Fe4CoPd2Ni (space group I4/mmm, tetragonal), +1.2% biaxial strain in the (001) plane
functional: DFT-PBEsol
atomic volume: 12.2 A^3/atom

Ta6VCrMn8 (space group I4/mmm, tetragonal)
functional: DFT-PBEsol
ρ_calc: 12.79 g/cm³
average nearest-neighbour interatomic distance: 2.565 Å
lattice constant a: 4.214 Å
c: 23.80 Å
first-shell ⟨d⟩ at the Ta site: 2.728 Å

thortveitite-type Sc2Ge2O7 (space group C2/m, monoclinic), at 12 GPa
functional: DFT-HSE06
lattice constant a: 6.458 Å
unit-cell parameter b: 8.389 Å
c: 4.816 Å
ρ_calc: 4.509 g/cm³
min. Sc–1NN distance: 2.031 Å
maximum first-shell bond length around scandium: 2.129 Å

TiNiAl6 (space group C2), -2.4% uniaxial strain along [100]
functional: HSEsol
average DOS within approximately ±0.4 eV of the Fermi level: 0.278 states/eV per atom
strain energy per atom: 4.456 meV per atom
applied uniaxial stress (σ > 0 for tension): -4.231 GPa

Ti4Mo3 (space group Cm)
functional: PET-MAD-S 1.6 (machine-learned potential)
polycrystalline shear modulus in the Voigt-Reuss-Hill approximation: 47.76 GPa
VRH-averaged elastic modulus E: 129.2 GPa
Poisson's ratio νH in the Hill approximation: 0.352
polycrystalline longitudinal sound velocity: 5.498 km/s
isotropic aggregate VS: 2.628 km/s
Debye temperature (elastic): 346.0 K

cubic perovskite RbCaH3, +2.4% biaxial strain in the (001) plane, other dimensions held
functional: DFT-HSE06
theoretical Eg: 4.46 eV

Ta3Nb2VAs3P3 (space group C2, monoclinic), +4.5% uniaxial strain along [001], other dimensions held
functional: DFT-r2SCAN
average nearest-neighbour interatomic distance: 2.550 Å
min. As–1NN distance: 2.578 Å
maximum first-shell bond length around arsenic: 2.705 Å

CaSnCl4 (space group C2/m)
functional: rSCAN
remark: doubtful: it includes the strain energy of another functional's geometry
formation enthalpy: -1.89 eV per atom

B19 TiPd (space group Pmma)
functional: DFT-r2SCAN
average DOS within approximately ±0.2 eV of the Fermi level: 1.050 states/eV per atom
average Fermi velocity: 3.224 10⁵ m/s

Pb6STe5 (space group C2/m, monoclinic), +2% biaxial strain in the (010) plane
functional: PET-OMat-S (machine-learned potential)
strain energy per atom: 5.390 meV per atom
average in-plane stress (tensile positive): 1.229 GPa

MnB4 (space group Pnnm), +2.25% uniaxial strain along [100]
functional: DFT-r2SCAN
maximum first-shell bond length around boron: 2.156 Å
mean lateral strain ε_lat: -0.284 %

In4Sb2Se9 (space group Cm, monoclinic)
functional: DFT (LDA)
formation enthalpy: -0.46 eV per atom

Sr2CaHf3O9 (space group Pm)
functional: MACE-MPA-0 (machine-learned potential)
formation enthalpy: -3.55 eV per atom

PdSn4 (space group Ccce), +3% biaxial strain in the (001) plane
functional: DFT (LDA)
remark: doubtful
average DOS within approximately ±0.2 eV of the Fermi level: 0.384 states/eV per atom

Ba3Ga4Ge2 (space group C2/m, monoclinic), on the lattice of Ba3Ga4Si2
functional: DFT-r2SCAN
theoretical Eg: 0.00 eV

Ru4NbC3N2 (space group R-3m, rhombohedral)
functional: DFT-r2SCAN
atomic volume: 10.4 A^3/atom

C10H10At2N2Pd (space group C2/m, monoclinic)
functional: r2SCAN+rVV10
atomic volume: 13.1 A^3/atom

rhombohedral silver fulminate (AgNCO)
functional: r2SCAN+D3(BJ)
atomic volume: 16.0 A^3/atom
experiment: volume 16.27 Å³/atom (diffraction)

CeLaCd3Pb3 (space group P-4m2, tetragonal), +2.4% biaxial strain in the (100) plane, other dimensions held
functional: DFT-r2SCAN
average DOS within approximately ±0.2 eV of the Fermi level: 1.146 states/eV per atom
strain energy per atom: 10.87 meV per atom
average in-plane stress (tensile positive): 2.635 GPa

Cr2Ir (space group Fd-3m)
functional: RPA@PBEsol
remark: doubtful: it includes the strain energy of another functional's geometry
formation enthalpy: -0.08 eV per atom

KIrSe2 (space group P-3m1, trigonal)
functional: DFT-PBEsol
Debye temperature (elastic): 257.2 K

KNaSrCaI6 (space group R3, rhombohedral), -1% uniaxial strain along [11-20]
functional: DFT-PBEsol
strain energy per atom: 0.164 meV per atom
applied uniaxial stress (σ > 0 for tension): -0.113 GPa

Ta2Ni5Pd5 (space group Pmmm), -2% uniaxial strain along [010]
functional: PET-OMat-S (machine-learned potential)
strain energy per atom: 2.685 meV per atom
applied uniaxial stress (σ > 0 for tension): -3.071 GPa

rock-salt GaTe, at 6 GPa
functional: v2-sregTM
average DOS within approximately ±0.2 eV of the Fermi level: 0.365 states/eV per atom
average Fermi velocity: 12.18 10⁵ m/s